First-principles data

When ScInO3 [Pm-3m] is calculated with GGA-PBE, the mean atomic volume is 13.4 Å3/atom. We ran GGA-PBE on ordered Ba0.5Ca0.5ZrO3 [Imm2] (uniaxially strained by -1.5% along [100]) and found that its mean atomic volume is 14.2 Å3/atom. When ordered Mg0.5Zn0.5O [P3m1] (uniaxially strained by -1.5% along [11-20]) is calculated with rigid-ion Morse (force field), the mean atomic volume is 11.8 Å3/atom. When Ba2LaRuO6 [R-3] is calculated with GGA-PBEsol (remark: not the ground state), the mean atomic volume is 15.3 Å3/atom. Experimentally, Ba2LaRuO6 (P-1) has a volume of 15.59 Å³/atom (diffraction). We ran PET-OMat-S (machine-learned potential) on Fe2Co3Ni3 [Pmmm] and found that its mean atomic volume is 11.0 Å3/atom. We ran GFN1-xTB (tight binding) on SnSi2 [Cm] and found that its mean atomic volume is 24.8 Å3/atom. We ran r²SCAN on ordered Si0.5Ge0.25Sn0.25 [R3m] (uniaxially strained by -1% along [11-20]) and found that its mean atomic volume is 24.0 Å3/atom. We ran MACE-MPA-0 (machine-learned potential) on BaSrZrSnO6 [F-43m] (-0.8% biaxial strain in the (001) plane) and found that its mean atomic volume is 14.5 Å3/atom. We ran GGA-PBEsol on ordered SrHf0.5Zr0.5O3 [P4/mcc] and found that its mean atomic volume is 13.6 Å3/atom. When Bi5SbTe6 [P3m1] is calculated with PBE+D3(BJ), the mean atomic volume is 33.4 Å3/atom. When In2GaAlO6 [R3] (+1.5% biaxial strain in the (11-20) plane) is calculated with GGA-PBEsol, the mean atomic volume is 11.1 Å3/atom. We ran RPBE on NiCu2Zn [P4/mmm] (biaxial ε_∥ = +2%, (001) plane) and found that its mean atomic volume is 12.6 Å3/atom. In the lab, unstrained NiCu2Zn (P4/mmm) shows a volume of 12.01 Å³/atom (diffraction). When Ge7C [P3m1] is calculated with GFN1-xTB (tight binding), the mean atomic volume is 21.5 Å3/atom. When ZrGe2N4 [R3m] (+1.5% uniaxial strain along [0001]) is calculated with PET-OMAD-S+D3(BJ) (machine-learned potential), the mean atomic volume is 11.2 Å3/atom. We ran LDA on wurtzite InAs [P63mc] (-3% biaxial strain in the (0001) plane) and found that its mean atomic volume is 26.3 Å3/atom. As measured, unstrained InAs (F-43m) has a volume of 27.79 Å³/atom (diffraction). We ran GGA-PBEsol on ScGaO3 [P6_3/mmc] (biaxial ε_∥ = +2%, (0001) plane) and found that its mean atomic volume is 11.2 Å3/atom.